tetragonal O₂SZn₃ (P4₂/mnm) by r2SCAN+rVV10 → mean atomic volume 14.5 Å³ per atom
orthorhombic Cu₃P₂V (Pmc2₁) by r2SCAN+rVV10 → mean atomic volume 13.1 Å³ per atom
Bi2PtO6 (P312) by r2SCAN+rVV10 → mean atomic volume 13.8 Å³ per atom
orthorhombic iron(III) phosphate (FePO₄) (Pbca) by r2SCAN+U → mean atomic volume 15.9 Å³ per atom [experiment: volume = 15.67 Å³/atom (295 K, diffraction)]
tetragonal Fe₂Ga₉RuSc₃ (P4/mmm) by r2SCAN meta-GGA → mean atomic volume 15.7 Å³ per atom
trigonal Cr₂Mo₄O₉ (P3̄c1) by r2SCAN+U → mean atomic volume 11.2 Å³ per atom
Pt2GaB2 (Cmmm) by r2SCAN meta-GGA → mean atomic volume 12.7 Å³ per atom
monoclinic As₈CuK₄V₇ (C2) by r2SCAN meta-GGA → mean atomic volume 23.0 Å³ per atom
orthorhombic SiTi₄ (Pbcm) by r2SCAN meta-GGA → mean atomic volume 16.6 Å³ per atom
tetragonal GeW₆ (P4/mmm) by r2SCAN meta-GGA → mean atomic volume 15.7 Å³ per atom
LaNbS4 (P21/c) by r2SCAN+rVV10 → mean atomic volume 23.8 Å³ per atom
cubic palladium monohydride (PdH) (F4̄3m) by r2SCAN+rVV10 → mean atomic volume 9.2 Å³ per atom [experiment: PdH (Fm-3m): volume = 8.52 Å³/atom (diffraction)]
tetragonal BC₂NaO₆ (I4̄2d) by HSE06 hybrid DFT → mean atomic volume 12.1 Å³ per atom
orthorhombic O₄STi (Fmm2) by r2SCAN+U+rVV10 → mean atomic volume 16.0 Å³ per atom
NbVO5 (Cc) by r2SCAN meta-GGA → mean atomic volume 11.2 Å³ per atom
BaCuN (C2/c), no spin by r2SCAN meta-GGA → mean atomic volume 20.6 Å³ per atom [experiment: BaCuN (C2/c): volume = 20.67 Å³/atom (diffraction)]
tetragonal CoFPZn (P4/nmm) by r2SCAN+rVV10 → mean atomic volume 14.9 Å³ per atom
monoclinic AlFSe₅Sn₂ (C2/m) by r2SCAN+rVV10 → mean atomic volume 24.6 Å³ per atom
orthorhombic Au₂O₅Ru (Amm2) by r2SCAN meta-GGA → mean atomic volume 14.1 Å³ per atom
monoclinic As₄HfNi₄ (Pm) by r2SCAN+rVV10 → mean atomic volume 14.5 Å³ per atom
hexagonal barium aluminum borate difluoride (BaAl(BO₃)F₂) (P6̄2c) by r2SCAN meta-GGA → mean atomic volume 12.1 Å³ per atom [experiment: BaAl(BO3)F2 (P63/m): volume = 12.12 Å³/atom (diffraction)]
monoclinic Au₄FP₂Y (Pm) by r2SCAN+rVV10 → mean atomic volume 18.1 Å³ per atom
tetragonal barium triselenide (BaSe₃) (P4̄2₁m) by r2SCAN meta-GGA → mean atomic volume 29.0 Å³ per atom [experiment: volume = 28.15 Å³/atom (diffraction)]
Cr2SiO4 (Fddd) by HSE06 hybrid DFT → mean atomic volume 11.1 Å³ per atom [experiment: volume = 10.89 Å³/atom (diffraction)]
monoclinic As₂CdCu₂MnO₈ (C2/m) by r2SCAN+U → mean atomic volume 12.1 Å³ per atom
cubic sodium monouranate (Na₂UO₄) (Fd3̄m) by r2SCANh → mean atomic volume 15.0 Å³ per atom [experiment: Na2UO4 (Pccn): volume = 14.49 Å³/atom (diffraction)]
monoclinic AgAu₆Ba₂ (C2) by r2SCAN meta-GGA → mean atomic volume 24.6 Å³ per atom
CaScTe2 (P63/mmc) by r2SCAN+rVV10 → mean atomic volume 28.4 Å³ per atom
trigonal HfMoSe₆Ta (P312) by r2SCAN+rVV10 → mean atomic volume 23.2 Å³ per atom
monoclinic BiLi₅O (P2₁/c) by r2SCAN meta-GGA → mean atomic volume 17.4 Å³ per atom
GaZr2MoN5 (Pm) by r2SCAN meta-GGA → mean atomic volume 12.3 Å³ per atom
MgNiO2 (Fd-3m) by r2SCAN+U → mean atomic volume 9.2 Å³ per atom